Calculated properties

Task: estimate the r2SCAN+SOC result for WC-type ruthenium monoboride.
Answer: density of states within about 0.2 eV of the Fermi level 0.263 states/eV per atom and mean Fermi velocity 6.961 10⁵ m/s

Q: What does r2SCAN+SOC give for tetragonal Zn2Hf3 (P4/mmm) (remark: doubtful: it includes the strain energy of another functional's geometry)?
A: The formation energy is -0.18 eV per atom.

Experimentally, PdHg (P4/mmm) has a volume of 16.95 Å³/atom (diffraction).
Task: estimate the mBEEF result for potarite (PdHg) (P4/mmm).
Answer: volume 17.4 Å³ per atom

Q: What does LDA+U give for substitutional F on the O site (4-fold site) in orthorhombic PtCuCaO4 (Imma) (on 1 of 16 sublattice sites)?
A: The computed widest gap near the Fermi level is 0.222 eV and the computed gap between filled and empty levels is 0.000 eV.

Task: estimate the HSE12s result for monoclinic Sc6Te3SeS2 (C2/m).
Answer: computed band gap 0.00 eV

Task: estimate the r2SCAN result for substitutional Sn on the Si site in orthorhombic magnesium silicon nitride (on 1 of 8 sublattice sites).
Answer: substitution energy 4.17 eV

Task: estimate the r2SCAN+SOC result for Sn substituting for As (site 2 of 2) in Ca8As5S (I-4) (1 in 10).
Answer: density of states within about 0.4 eV of the Fermi level 0.120 states/eV per atom

Task: estimate the BEEF-vdW result for HfGa2-type Al2Ti.
Answer: density of states within about 0.4 eV of the Fermi level 0.469 states/eV per atom

Task: estimate the r2SCAN result for the trigonal Al3GaP2As2(11-20) surface (P3m1) (film thickness 5.9 Å).
Answer: surface energy 0.87 J/m²

Task: estimate the PBEsol+D3(BJ) result for the tetragonal Al2Ga2Mg(100) surface (I4/mmm) (film thickness 6.2 Å).
Answer: density of states within about 0.2 eV of the Fermi level 0.407 states/eV per atom

Q: What does HSE12 give for substitutional Cu on the Ru site in marcasite-type ruthenium dinitride (on 1 of 8 sublattice sites)?
A: The density of states within about 0.4 eV of the Fermi level is 0.153 states/eV per atom.

Task: estimate the PET-MAD-S 1.6 (machine-learned potential) result for triclinic SnRbTe2S (P-1).
Answer: lowest optical phonon at the zone centre (negative if imaginary) 33.92 cm⁻¹